HfSnSe₄ (space group #65) | MACE-MPA-0 (machine-learned potential) | volume per atom 27.1 Å^3/atom
ordered CuCl₀.₈Br₀.₂ (space group #139) | GFN1-xTB (tight binding) | volume per atom 17.4 Å^3/atom
NbTaO₅ (space group #10), +2.25% shear strain between [001] and [010] | r2SCAN | computed smallest valence-to-conduction band gap at the same k-point 2.275 eV
sodium metasilicate (space group #36), +2.4% biaxial strain in the (010) plane | GLLB-SC (remark: doubtful) | hole effective mass mh* harmonically averaged over directions 4.192 m_e
AlInO₃ (space group #221), on the lattice of YAlO3 | PBE | N(E) within ~0.2 eV of EF 0.267 states/eV per atom
molybdenum disulfide, 2D slab, +0.5% uniaxial strain along a shortest lattice vector | MACE-MPA-0 (machine-learned potential) | min. optical phonon freq. at Γ (imag. as negative) 252.7 cm-1
Hf₃SiO₈ (space group #38) | PBEsol | mass density 9.134 g/cm³ | mean nearest-neighbour distance 1.906 Å | lattice constant a 3.600 Å | unit-cell edge length b 6.588 Å | unit-cell parameter c 10.60 Å | Si-site bond length averaged over the 4 nearest neighbours 1.819 Å
Fe4Ni (space group Fmmm), +2% biaxial strain in the (001) plane | PBEsol | volume per atom 11.1 Å^3/atom
Zr₅C₂N₃ (space group #12), -0.75% uniaxial strain along [100] | r2SCAN | maximum first-shell Zr–neighbour separation r_max 2.353 Å | mean ε_trans 0.156 %
zinc-blende niobium nitride | r2SCAN | N(E) within ~0.2 eV of EF 0.658 states/eV per atom | mean magnitude of the group velocity on the Fermi surface 3.842 10⁵ m/s
ordered SnS₁.₅Se₀.₅ (space group #8), -1.5% biaxial strain in the (100) plane | PBE+D3(BJ) (remark: doubtful) | low-frequency dielectric constant 15.9
BiSnSbTe₄, 2D slab, +1% uniaxial strain in its plane, at right angles to a shortest lattice vector | HSE06@PBE | computed bandgap 0.92 eV
Ir₃LaGeSi (space group #191), -3% biaxial strain in the (0001) plane | PET-OMat-S (machine-learned potential) | strain energy 34.62 meV per atom | average in-plane stress (σxx + σyy)/2 (tensile > 0) -11.34 GPa
tin nitride (space group #220) | PBEsol | volume per atom 14.6 Å^3/atom
In₂CuLiSe₄ (space group #82), -1% biaxial strain in the (001) plane | MS2 | electron band mass 0.12 m_e
zinc-blende magnesium sulfide | r2SCAN (remark: without LO-TO splitting) | top zone-centre optical mode 337 cm-1 [lab value: MgS (Fm-3m): highest zone-centre phonon = 240 cm⁻¹ (infrared spectroscopy)]